First-principles data

MnAg2 (C2/m, #12), biaxial ε∥ = +1.5%, (010) plane | DFT (PBEsol) | longest Ag bond length in the first coordination shell: 2.955 Å | strain component in the direction normal to (010): -2.337 %
ordered RbAu3Sn0.5Si0.5 (R3m, #160) | r2SCAN meta-GGA | onset of the high-absorption region (α ≥ 10/μm): 0.863 eV | power reflection coefficient at 589 nm: 42.87 % | optical constant n at 589 nm: 2.951 | extinction coefficient κ (λ = 589 nm): 2.248 | extinction coefficient κ (λ = 193 nm): 1.398
Mn2Fe3Pd2 (I4mm, #107), in the unit cell of Mn2Fe3Ni2 | DFT (PBEsol) | maximum local spin moment: 1.851 Bohr magnetons
CaFe2Si2 (I4/mmm, #139) | PBEsol+SOC | computed band gap Eg: 0.00 eV
PdNb2Se6 (C2/m, #12), biaxial ε∥ = -1%, (100) plane | r²SCAN+D3(BJ) | DOS near EF (about ±0.2 eV): 0.155 states/eV per atom | elastic strain energy: 1.586 meV atom⁻¹ | average in-plane normal stress (+ tensile, − compressive): -1.175 GPa
In4Al2Sb3As3 (P-4m2), -1.2% biaxial strain in the (001) plane | DFT (PBEsol) (remark: doubtful) | extinction coefficient κ (λ = 589 nm): 1.234
Ni5Ag3 (Pmm2, #25) | PBEsol+DMFT | max. long-lived d moment (PM state): 0.473 Bohr magnetons | largest instantaneous d-shell moment m_inst: 1.030 Bohr magnetons | quasiparticle mass enhancement: 2.942
chalcopyrite CdSiAs2 | r2SCAN meta-GGA | K0: 68 GPa
LiSeAsS (Cm, #8) | r2SCAN meta-GGA | onset of the high-absorption region (α ≥ 10/μm): 0.815 eV | power reflection coefficient at 589 nm: 37.93 % | optical constant n at 589 nm: 2.987 | extinction coefficient κ (λ = 589 nm): 1.831 | optical constant n at 193 nm: 2.157 | extinction coefficient κ (λ = 193 nm): 1.430
SnHg3S4 (P-43m, #215), biaxial ε∥ = -1%, (001) plane | r²SCAN+SOC | elastic strain energy: 0.538 meV atom⁻¹ | average in-plane normal stress (+ tensile, − compressive): -0.314 GPa
BePbSn2As4 (I-4, #82) | PET-MAD-S 1.6 (machine-learned potential) (remark: without LO-TO splitting) | highest-frequency Γ mode without LO–TO splitting: 433 cm⁻¹
Ti3MoC3N (R3m) | HSE06 hybrid DFT (remark: doubtful: it includes the strain energy of another functional's geometry) | ΔEf: -0.99 eV/atom
MgZrN2 (I4_1/amd, #141) | HSEsol | computed band gap Eg: 1.50 eV
Ti3Ta5 (P4/mmm) | DFT (PBEsol) | DOS near EF (about ±0.2 eV): 1.870 states/eV per atom
LaFe2Sn (P6_3/mmc, #194) | HSE06 hybrid DFT (remark: doubtful: it includes the strain energy of another functional's geometry) | ΔEf: 0.04 eV/atom
C23H25NO4 (P-1, #2) | HSE06+D3(BJ) (remark: doubtful: the cell isn't fully relaxed) | volume per atom: 9.4 Å3/atom; vs experimental value: volume = 9.66 Å³/atom (173 K, diffraction)
ScHI2 (R3m), +1.5% shear strain between [1-100] and [0001] | HSE06+D3 | computed band gap Eg: 2.92 eV
MgCrSi4O10 (P4/ncc, #130) | DFT (PBEsol) | computed band gap Eg: 1.68 eV
KAg3CdC6N6 (P312, #149), biaxial ε∥ = +1%, (0001) plane | DFT (PBEsol) | conduction-band effective mass: 0.52 m_0
L12 PtNi3 (Pm-3m, #221) | MVS | DOS near EF (about ±0.2 eV): 1.430 states/eV per atom | average vF: 2.834 10⁵ m/s | spin polarisation in the vicinity of the Fermi level: -79.24 % | maximum local spin moment: 0.838 Bohr magnetons
SrSbVO5 (P-1, #2), biaxial ε∥ = -3%, (100) plane | DFT (PBEsol) | volume per atom: 14.7 Å3/atom
Pb2FeTaO6 (Pmm2), -1% uniaxial strain along [001] | mBEEF (remark: not the ground state) | net spin moment: 0.50 μ_B/atom
InGaS3 (P61) | DFT (PBEsol) | conduction-band effective mass: 0.21 m_0
CsNa2VO4 (I-42m, #121) | SCAN+rVV10 | conduction-band effective mass: 1.87 m_0
MnCoAl (I4mm, #107) | PET-OMat-S (machine-learned potential) (remark: doubtful: it relaxed to a cell whose proportions differ from the given one's by over 8%) | K0: 130 GPa
Ir2CdGa (Fm-3m, #225) | r2SCAN meta-GGA | elastic tensor component C44: 65.55 GPa | Hill-averaged Poisson ratio: 0.367 | longitudinal sound velocity vl (polycrystalline): 4.406 km/s | shear sound speed (polycrystalline): 2.018 km/s | Debye characteristic temperature from elastic data: 273.2 K
Ga4Al2PSb5 (R3), -1.5% biaxial strain in the (10-10) plane | r2SCAN meta-GGA | elastic strain energy: 5.089 meV atom⁻¹ | average in-plane normal stress (+ tensile, − compressive): -1.950 GPa
C2H6Zn (P2_1/c, #14), at a pressure of 1 GPa | DD-RSH-CAM | computed smallest direct gap: 7.163 eV
VPtSe3Te (C2/m, #12) | r²SCAN+rVV10 | volume per atom: 22.4 Å3/atom
V2Cu (Fmmm) | DFT (PBEsol) | shear sound speed (polycrystalline): 2.795 km/s | Debye characteristic temperature from elastic data: 404.9 K
C30H15IN9 (P1, #1), at a pressure of 4 GPa | MACE-MPA-0+D3(BJ) (machine-learned potential) (remark: doubtful: the cell isn't fully relaxed) | volume per atom: 10.3 Å3/atom; vs experimental value: C30H15IN9 (P1) at ambient pressure: volume = 12.37 Å³/atom (298 K, diffraction)
NbRu5Al4 (P4/mmm, #123), at a pressure of 6 GPa | MS-B86bl | DOS near EF (about ±0.2 eV): 0.589 states/eV per atom